Calculated properties

compound, space group, system, expt., functional, theoretical min. direct gap [eV]
half-Heusler LiMgP, "F-43m, #216", -, -, GW (G0W0@PBE), 3.468
CaCN2, R-3m, "+1.6% biaxial strain in the (0001) plane, other dimensions held", -, HSE06@PBE, 5.510
VFeP, "F-43m, #216", -, -, LDA, 0.965
YAlN2, "P3m1, #156", "under biaxial strain of +2% in the (0001) plane, other dimensions fixed", -, HSE06@PBE, 3.233
wurtzite BP, P63mc, at 3 GPa, "BP (F-43m): smallest direct gap 4.25 eV (film, photo- and electroreflectance)", HSE06, 3.637
cubic potassium tantalum oxide, -, -, "smallest direct gap 4.15 eV (295 K, spectroscopic ellipsometry)", GW (G0W0@PBE), 3.925
boron nitride (BN), "F-43m, #216", +3% equibiaxial strain in (110), "BN (hexagonal (layered), P63/mmc): smallest direct gap 6.42 eV (film, 300 K, photocurrent excitation spectroscopy)", HSE06@PBE, 9.703
zircon-type ZrSiO4, -, external pressure of 10 GPa, -, WC, 5.113